Computed values

monoclinic NaAs (P21/c) by r²SCAN => atomic volume 23.4 Å^3/atom
tetragonal Rb7CuF9 (P4/mmm) by r²SCAN => atomic volume 20.2 Å^3/atom
orthorhombic SrCaCu (Fmmm) by GGA-PBE => atomic volume 32.2 Å^3/atom
MnAgAs (P-62m) by r²SCAN => atomic volume 17.7 Å^3/atom
monoclinic CsPSO6 (P21/m) by r2SCAN+rVV10 => atomic volume 14.3 Å^3/atom
monoclinic Y2NCl3 (C2/m) by GGA-PBE => atomic volume 25.1 Å^3/atom [lab value: volume = 21.86 Å³/atom (diffraction)]
β-In(IO3)3 by r2SCAN+rVV10 => atomic volume 14.8 Å^3/atom [lab value: volume = 14.97 Å³/atom (293 K, diffraction)]
LiTbMg4 (F-43m) by r²SCAN => atomic volume 25.0 Å^3/atom
Cs2Co2O5 (P-3c1) by r²SCAN => atomic volume 23.6 Å^3/atom
orthorhombic TiGeSb (Pnma) by r²SCAN => atomic volume 19.0 Å^3/atom [lab value: TiGeSb (P4/nmm): volume = 18.76 Å³/atom (295 K, diffraction)]
tetragonal FeO(OH) (I41md) by r2SCAN+U => atomic volume 10.0 Å^3/atom [lab value: FeO(OH) (Cmc21): volume = 9.32 Å³/atom (diffraction)]
NiTcO3 (R3c) by HSE => atomic volume 10.3 Å^3/atom
SrSeS (Ima2) by r2SCAN+rVV10 => atomic volume 25.5 Å^3/atom
cubic Cs2TlLuF6 (Fm-3m) by GGA-PBE => atomic volume 23.1 Å^3/atom
orthorhombic KCN (Imm2) by GGA-PBE => atomic volume 23.7 Å^3/atom
orthorhombic BaRu2B2 (Fddd) by r²SCAN => atomic volume 16.0 Å^3/atom
rhombohedral EuO(OH) (R-3m) by r²SCAN => atomic volume 13.2 Å^3/atom
hexagonal perovskite RbMgH3 (P63/mmc) by r²SCAN => atomic volume 14.3 Å^3/atom
SmMo2Si2C (P4/mmm) by r²SCAN => atomic volume 15.8 Å^3/atom
tetragonal VTcI6 (P42/m) by r2SCAN+rVV10 => atomic volume 35.8 Å^3/atom
orthorhombic TlAuCl2 (Pnma) by r2SCAN+rVV10 => atomic volume 26.7 Å^3/atom
tetragonal Ni6SnTeSe (I4mm) by r²SCAN => atomic volume 14.4 Å^3/atom
orthorhombic Y2BeO4 (Pnma) by r²SCAN => atomic volume 12.7 Å^3/atom [lab value: volume = 12.98 Å³/atom (diffraction)]
LiSrP (P63/mmc) by LAK => atomic volume 22.4 Å^3/atom
orthorhombic Li2FeO3 (Cmc21) by r²SCAN => atomic volume 10.4 Å^3/atom
triclinic Mn3S4 (P-1) by r²SCAN => atomic volume 18.3 Å^3/atom
hexagonal VMo2N3 (P-6m2) by r²SCAN => atomic volume 9.5 Å^3/atom
orthorhombic Rb2Pt3Se4 (Fmmm) by GGA-PBE => atomic volume 29.2 Å^3/atom
GdC4 (Immm) by r²SCAN => atomic volume 12.3 Å^3/atom
RbLiHfF6 (F-43m) by r2SCAN+rVV10 => atomic volume 15.1 Å^3/atom
cubic Ti4Mn3Cu (Im-3m) by r²SCAN => atomic volume 13.8 Å^3/atom
monoclinic LaCr3O6 (C2/m) by r2SCAN+U => atomic volume 12.7 Å^3/atom